Formula	Space group	Theory	Remark	Formation energy from the elements [eV/atom]	experiment
HfZrSi2O8	Pmm2	DFT (PBEsol)	-	-2.61	-
stannite Cu2HgSiTe4	-	r2SCAN+D3(BJ)	doubtful: it includes the strain energy of another functional's geometry	-0.14	-
TaNiSi	F-43m	DFT (PBEsol)	-	-0.38	-
K4Sb3	Cmcm	PBE+D3(BJ)	doubtful: it includes the strain energy of another functional's geometry	-0.41	-
AlSb2BiTe5	P3m1	DFT-LDA	-	-0.13	-
RuCoAl2	I4/mmm	PET-OMat-S (machine-learned potential)	-	-0.63	-
SmNiGa4	Cmcm	DFT (PBE)	-	-0.55	-
In3Ga2AlSb6	C222	SevenNet-0 (machine-learned potential)	-	-0.13	-
Ag4InBi	R3	LAK	doubtful: it includes the strain energy of another functional's geometry	0.19	-
Sn3MoS8	P-6m2	PBE+D3(BJ)	-	-0.37	-
SnCuO2	P4mm	vdW-DF-C09	doubtful: it relaxed to a cell whose proportions differ from the given one's by over 8%	-1.01	-
CdZnSi4O10	Amm2	rSCAN	doubtful: it includes the strain energy of another functional's geometry	-2.44	-
CdSnSbCl	Amm2	AM05	-	-0.25	-
Hf3ZrO8	C2/c	DFT-LDA	doubtful: it includes the strain energy of another functional's geometry	-3.92	-
KNa2SbI6	P4/m	DFT (PBEsol)	doubtful: it includes the strain energy of another functional's geometry	-0.94	-
Ti5RhAl10	P4mm	PET-OMat-S (machine-learned potential)	-	-0.47	-
MgLuIn3Ga3	P-4m2	DFT (PBEsol)	-	-0.21	-
LaGdV2O6	P4/mmm	DFT (PBE)	not the ground state	-2.79	-
HfTi3C3N	R3m	DFT (PBE)	doubtful: it includes the strain energy of another functional's geometry	-1.12	-
GeSiCSn	P3m1	rev-vdW-DF2	-	0.39	-
CrVS4	P-6m2	PBE+D3(BJ)	-	-0.90	-
InAlPSb	P3m1	PET-OMat-S (machine-learned potential)	-	-0.22	-
BaSrMo2O6	Fm-3m	DFT (PBEsol)	-	-2.52	-
Si3GeP4SeO	P1	MACE-MPA-0 (machine-learned potential)	-	-0.46	-
PbGeBi2	R3m	DFT-LDA	-	0.18	-
orthorhombic PtSi	Pnma	PET-OMAD-S (machine-learned potential)	-	-0.74	formation enthalpy = -120 kJ/mol (298.15 K)
ZrC2O6	C222	DFT (PBE)	-	-1.62	-
SnZnS2	P-6m2	rev-vdW-DF2	-	-0.53	-
In2GaAlSe6	P-6m2	DFT (PBE)	-	-0.46	-
Y12Cr6In	R-3	DFT (PBE)	-	0.19	-
ZrVMnOs	F-43m	r2SCAN meta-GGA	doubtful: it includes the strain energy of another functional's geometry	-0.18	-
B4AlNSb4	R3m	DFT (PBEsol)	-	0.18	-